Computed values

crystal  space group  system  experiment  functional  remark  result
double perovskite Ba2ScTaO6  Fm-3m  -  -  GGA-PBEsol  -  static k value 39.3
IrTe2  P-3m1  Nb substituting for Ir, 25% Nb  -  GGA-PBE  -  electronic DOS in a window of about ±0.4 eV centered on the Fermi energy 0.369 states/eV per atom
defect chalcopyrite ZnIn2Se4  -  Zn_In (q = 0) (site 1 of 2), 35-atom host supercell, chemical potentials taken from the elemental phases  -  GGA-PBEsol  -  E_f 0.87 eV
Si2GeO6  C2  -  -  PBE0@PBE  -  computed electronic band gap 7.47 eV
Ta2NbAsO10  Amm2  -  -  GGA-PBEsol  doubtful: it includes the strain energy of another functional's geometry  formation energy -2.31 eV atom⁻¹
Ga3AlP4  P-4m2  neutral F interstitial, 32-atom cell, from the pure elements  -  SevenNet-l3i5 (machine-learned potential)  -  E_f -2.31 eV
W2Se3Te  P3m1  -  -  GGA-PBE  -  computed max. energy gap near EF 0.774 eV; computed E_gap (HOMO-LUMO) 0.774 eV
alpha-Zr  -  -  volume 23.28 Å³/atom (diffraction)  GGA-PBEsol  -  atomic volume 22.4 Å^3/atom